Calculated properties

Co6BGa2 (P-62m, No. 189) (ferromagnetic configuration) was studied in AM05 (remark: doubtful: it includes the strain energy of another functional's geometry), where its heat of formation equals -0.18 eV/atom.
Within BEEF-vdW, Mg8Cu5AuGe2 (magnesium copper gold germanide) (C2/m, No. 12) (2 GPa) is found to have a density of electronic states g(E) within roughly 0.4 eV on either side of the Fermi level of 0.288 states/eV per atom.
intermetallic PtTi (P4/mmm, No. 123) was studied in PET-OMAD-S (machine-learned potential), where its heat of formation equals -0.93 eV/atom.
Na2CuBr4 (sodium copper bromide) (Cmmm, No. 65) was studied in HSE06 (remark: doubtful), where its calculated band gap equals 1.39 eV.
Within PBEsol, AuIn3As2Se2 (P-4m2, No. 115) is found to have a heat of formation of -0.22 eV/atom.
NbSn2SSe5 (P3m1, No. 156) (1.5 GPa) was studied in rev-vdW-DF2, where its density of electronic states g(E) within roughly 0.2 eV on either side of the Fermi level equals 0.282 states/eV per atom.
Within r²SCANh, ZnSiP2 (Pna21, No. 33) (+1.5% [100] uniaxial strain) is found to have a calculated smallest direct gap of 2.497 eV and an optical transition energy (median) of 5.426 eV. As measured, unstrained ZnSiP2 (I-42d) has a smallest direct gap of 3.03 eV (80 K, thermoreflection).
Sc2MnTeO8 (Cmmm, No. 65) (AFM, alternating (010) planes) was studied in PBEsol, where its V/N equals 11.2 Å3/atom.
Within HSEsol, Ti2Ge (titanium germanide) (I4/mcm, No. 140) is found to have a calculated band gap of 0.00 eV.
Within r2SCAN, La4SbP2S (P2/m, No. 10) is found to have a density of electronic states g(E) within roughly 0.2 eV on either side of the Fermi level of 0.299 states/eV per atom, a Voigt–Reuss–Hill shear modulus of 42.17 GPa, an aggregate Young's modulus Y (VRH) of 105.6 GPa, a νH of 0.252, a longitudinal sound velocity vl (polycrystalline) of 4.812 km s⁻¹ and a polycrystalline shear wave velocity of 2.772 km s⁻¹.
Within r²SCAN+D3(BJ), VSn2S2Te2Se2 (C2/m, No. 12) is found to have a magnetic moment of 0.16 Bohr magnetons per atom.
Within evGW@r²SCAN, C6H8Al2O4 (P-1, No. 2) is found to have a calculated band gap of 5.56 eV.
Within GW (G0W0@r²SCAN), InGa4PAs4 (R3m) is found to have a calculated smallest direct gap of 1.058 eV.
CdSiO3 (R-3c, No. 167) was studied in MACE-MPA-0 (machine-learned potential), where its V/N equals 9.5 Å3/atom. As measured, CdSiO3 (P21/c) has a volume of 12.62 Å³/atom (293 K, diffraction).
Cd2Al2SiGeO8F2 (C2, No. 5) (uniaxial ε_[010] = -2.4%, ε⊥ = 0) was studied in HSE06, where its mean nearest-neighbour (NN) spacing equals 1.796 angstrom, its minimum first-shell coordination distance d_min of Al equals 1.829 angstrom and its longest Al–X distance (X = first-shell neighbor) equals 1.881 angstrom.
VZn3 (P63/mmc) was studied in r2SCAN, where its magnetic moment equals 0.00 Bohr magnetons per atom.
Within rev-vdW-DF2, SnP4S7 (P-3m1, No. 164) is found to have a V/N of 18.5 Å3/atom.
Within r2SCAN, Rh3Ni3Cu (Cm) is found to have a magnetic moment of 0.67 Bohr magnetons per atom.
Within PBEsol+DMFT, intermetallic ZrMnPt2 (Pmmm, No. 47) (-1% (001) biaxial strain) (remark: not the ground state) is found to have a largest paramagnetic-state d-shell local moment at long times of 2.908 Bohr magnetons and a highest instantaneous on-site magnetic moment of the d electrons of 3.227 Bohr magnetons.
NbOF2 (P4/mmm, No. 123) was studied in LDA, where its heat of formation equals -3.07 eV/atom.
TaNb2Cr2N5 (tantalum niobium chromium nitride) (Imm2, No. 44) (15 GPa) was studied in PBEsol, where its density of electronic states g(E) within roughly 0.2 eV on either side of the Fermi level equals 0.483 states/eV per atom, its spin polarisation in the vicinity of the Fermi level equals 15.31 % and its largest on-site spin moment equals 2.036 Bohr magnetons.
Within BEEF-vdW, Cu3InO6 (copper indium oxide) (Cmmm, No. 65) (remark: doubtful) is found to have a V/N of 11.1 Å3/atom.
Nb5Ir7 (Pmm2) (at 8 GPa) was studied in r2SCAN, where its V/N equals 15.2 Å3/atom.
CsUO3Br (P21/m, No. 11) (+2% [010] uniaxial strain) was studied in r2SCAN, where its longest Br–X distance (X = first-shell neighbor) equals 3.151 angstrom and its mean lateral strain ε_lat equals -0.506 %.